First-principles data

Within LDA, Ta4AlC3 (space group P63/mmc) is found to have a shear modulus (isotropic average) of 165 GPa, a Young's modulus of a randomly oriented polycrystal of 409 GPa, an isotropic Poisson's ratio of 0.237, an elastic constant C11 of 483 GPa, an elastic constant C12 of 165 GPa and an elastic constant C13 of 161 GPa. In experiments on it, the shear modulus is 132 GPa, the Young's modulus is 324 GPa (β, 413 MAX phase) and the Poisson's ratio is 0.23 (β). α-Li₃N was studied in HSE06, where its calculated band-gap energy equals 2.04 eV. Measurements on Li3N (P6/mmm) find a band gap of 2.18 eV (hexagonal alpha-Li3N, single crystal, optical measurement). A15 Mo3Ga (space group Pm-3n) was studied in PBE, where its cell volume per atom equals 15.3 Å3/atom. Experiment gives it a volume of 15.06 Å³/atom (65 K, diffraction). Within r2SCAN+D3, P2 Pd3 S8 (space group P3̄m1) is found to have a heat of formation of -0.37 eV per atom. Within PET-MAD, Reuss's bound at 300 K, on a structure that the potential relaxed and DFT didn't, NASICON-type RbTi₂(PO₄)₃ is found to have an incompressibility of 111 GPa. As measured, it has a bulk modulus of 104 GPa (R-3c, single crystal, high-pressure single-crystal XRD). Within r2SCAN+rVV10, cubic Laves phase HoIr₂ is found to have a cell volume per atom of 17.4 Å3/atom. In experiments on it, the volume is 17.60 Å³/atom (diffraction). Within SCAN, 2-MnP₄ is found to have a heat of formation of -0.34 eV per atom. farringtonite Mg3(PO4)2 (space group P21/c) was studied in SCAN, where its cell volume per atom equals 12.0 Å3/atom. In the lab, it shows a volume of 12.18 Å³/atom (diffraction). Within BLYP, orthoferrite YFeO₃ is found to have a highest Γ phonon frequency (with NAC) of 530 cm⁻¹. ilmenite NiTiO₃ (space group R3̄) was studied in HSEsol, where its εs equals 18.1. In experiments on it, the static permittivity is 17.8 (ceramic, microwave frequency (GHz)). AuCu3-type LuPt₃ was studied in BLYP, where its cell length a equals 4.164 Å. When it is measured, a = 4.027 Å (X-ray powder diffraction). Within r2SCAN+rVV10, alpha-KNO₃ (space group Pnma) is found to have a cell length a of 6.051 Å, a b-axis length of 5.387 Å and a c-axis length of 9.135 Å. In experiments on it, a = 6.431, b = 5.414, c = 9.166 Å (298 K, diffraction, on the paper's own axes).